DFT results

Compound & Symmetry & Case & Functional & Volume [Å³/atom] & experimental value \\
\hline
K4Tl2SCl4 & P4/mnc & - & r2SCAN+rVV10 & 29.0 & - \\
NaLi4Mg(BO3)(CO3)2 & Pm & no spin & HSE06 & 9.9 & - \\
Al2(CN2)3 & Cmmm & - & PBE & 27.7 & - \\
LaSbAs & P4/nmm & - & r2SCAN+rVV10 & 27.4 & - \\
KBaBi & P63/mmc & - & r2SCAN+rVV10 & 40.0 & - \\
TlNdSe2 & R-3m & - & r2SCAN+rVV10 & 30.5 & - \\
BaZnOS & Cmcm & - & r²SCAN & 19.6 & volume 19.47 Å³/atom (240 K, diffraction) \\
TeO2 & Ama2 & - & r2SCAN+rVV10 & 15.2 & TeO2 (P41212): volume 14.70 Å³/atom (diffraction) \\
TlBr & P212121 & - & r2SCAN+rVV10 & 32.8 & TlBr (Pm-3m): volume 31.52 Å³/atom (diffraction) \\
ScMnSb & P4/nmm & - & r²SCAN & 20.2 & - \\
Nowotny–Juza LiZnAs & - & - & r2SCAN+rVV10 & 17.0 & - \\
Sr2AsF & Cmcm & - & r²SCAN & 28.9 & - \\
Ba5Fe11O20(BO3) & R3 & - & r²SCAN & 14.6 & - \\
NaAuSe & Cmcm & - & r²SCAN & 25.2 & - \\
GdRh2S & Cmcm & - & r²SCAN & 18.7 & - \\
Si2N2ICl & Pc & - & PBE & 22.0 & - \\
BeFeF4 & I41/amd & - & r²SCAN & 10.3 & - \\
YCoIrGa2 & P4/nmm & no spin & PBE & 17.2 & - \\
CuScSnSe3 & Cmcm & - & r²SCAN & 21.9 & - \\
Fe12As5 & R32 & - & r²SCAN & 13.0 & Fe12As5 (R3): volume 12.74 Å³/atom (diffraction) \\
RbNbOF4 & C2 & - & r²SCAN & 16.3 & - \\
Ag3AsI6 & R3 & - & r²SCAN & 38.8 & - \\
Mn2Ge & I4/mmm & - & r²SCAN & 14.8 & - \\
NaBeP & P63/mmc & - & r²SCAN & 17.1 & - \\